First-principles data

Cd2ZnCl6 (C2/m), sheet, 1 layer / LDA / electron affinity: 4.18 eV
GaAlNP (P3m1), (11-20) surface, 3.5 Å film / HSE06 / electron affinity: 2.75 eV
MgO (Fm-3m), (110) surface, 11.9 Å film / PBEsol / electron affinity: 2.54 eV [observed: MgO (Fm-3m): electron affinity = 0.85 eV]
(001)-oriented orthorhombic BaF2 surface, 16.0 Å thick / HSE03 / electron affinity: 0.76 eV
SnSb2Te4 (R-3m), 2D form, 1 ML / LAK / electron affinity: 4.01 eV
(010)-oriented baddeleyite-type HfO2 surface, 7.8 Å thick / HSE03 / electron affinity: 1.81 eV [observed: HfO2 (phase not stated): electron affinity = 2.5 eV]
InGa5Te6 (Cm), sheet, 2 layers / r²SCAN+D3(BJ) / electron affinity: 3.56 eV
(010)-oriented beta-BiF3 surface, 3.6 Å thick / PBEsol / electron affinity: 4.01 eV
(001)-oriented B1 BaSe surface, 16.4 Å thick / PBEsol+SOC / electron affinity: 2.53 eV [observed: BaSe (cubic, Fm-3m): electron affinity = 0.95 eV (298 K)]
(010)-oriented Y2O3 surface (Pccn), 18.2 Å thick / PBEsol / electron affinity: 1.87 eV [observed: Y2O3 (Ia-3): electron affinity = 1.84 eV]
BiSbTe3 (R3m), 2D form, number of layers: 3 / r²SCAN+D3(BJ) (remark: doubtful) / electron affinity: 4.44 eV
(11-20)-oriented BiSb surface (R3m), 11.1 Å thick / PBEsol / electron affinity: 4.33 eV
FePTe3, 2D form / PBE / electron affinity: 4.65 eV
ilmenite-type MgGeO3 (R-3), (0001) surface, 13.8 Å film / PBEsol / electron affinity: 2.01 eV
(110)-oriented zinc-blende Si0.5Ge0.5 surface (F-43m), 7.8 Å film with H-terminated surfaces / LDA / electron affinity: 3.55 eV
(11-20)-oriented O3-type NaCoO2 surface, 5.8 Å thick / r2SCAN / electron affinity: 3.11 eV
(001)-oriented theta-Al2O3 surface, 16.4 Å thick / PBEsol / electron affinity: 3.78 eV [observed: Al2O3 (amorphous): electron affinity = 3 eV]
(110)-oriented zinc-blende AlN surface, 4.6 Å thick / r2SCAN / electron affinity: 3.33 eV [observed: AlN (wurtzite, P63mc): electron affinity = 1.9 eV (298 K)]
KO3Cl, (010) film, about 8 Å thick, with S for the outermost O / LDA / electron affinity: 3.03 eV
(11-20)-oriented wurtzite AlAs surface, 8.0 Å thick / r²SCAN+D3(BJ) / electron affinity: 3.82 eV [observed: AlAs (F-43m): electron affinity = 3.5 eV (approximate value)]
(11-20)-oriented ordered Ga0.5Al0.5N surface (P3m1), 9.4 Å thick / HSE06@PBE / electron affinity: 3.08 eV
ordered In0.5Ga0.5Se, 2D form / PBEsol (remark: doubtful) / electron affinity: 4.14 eV
HfZrSeS2O3, 2D form / HSEsol (remark: doubtful) / electron affinity: 3.98 eV
(100)-oriented t-ZrO2 surface, 7.2 Å thick / PBE / electron affinity: 2.48 eV [observed: ZrO2 (phase not stated): electron affinity = 2.07 eV]
(010)-oriented Ge5Si surface (Imm2), 18.2 Å film with H-terminated surfaces / optB88-vdW / electron affinity: 4.00 eV
MgZn4S5 (Imm2), (100) surface, 7.6 Å film / r2SCAN / electron affinity: 3.20 eV
(11-20)-oriented GaAl2As3 surface (P3m1), 8.0 Å thick / HSE06@PBE / electron affinity: 3.93 eV
(110)-oriented CsCl-type RbCl surface, 13.7 Å thick / PBE+D3(BJ) / electron affinity: 1.14 eV [observed: RbCl (Fm-3m): electron affinity = 0.5 eV (film, photoelectric yield with synchrotron radiation)]
(11-20)-oriented hexagonal ZnTe surface (P63mc), 8.6 Å thick / LDA / electron affinity: 3.47 eV [observed: ZnTe (cubic, F-43m): electron affinity = 3.53 eV (298 K)]
SrPbBr2I2 (C2/m), 2D form, number of layers: 2 / PBE+D3(BJ) / electron affinity: 3.78 eV
(010)-oriented ordered GeS0.2Te0.8 surface (Cm), 8.2 Å thick / HSE06@PBE / electron affinity: 3.79 eV
(11-20)-oriented ordered Na0.75Li0.25S surface (P-6m2), 10.8 Å thick / PBEsol / electron affinity: 3.12 eV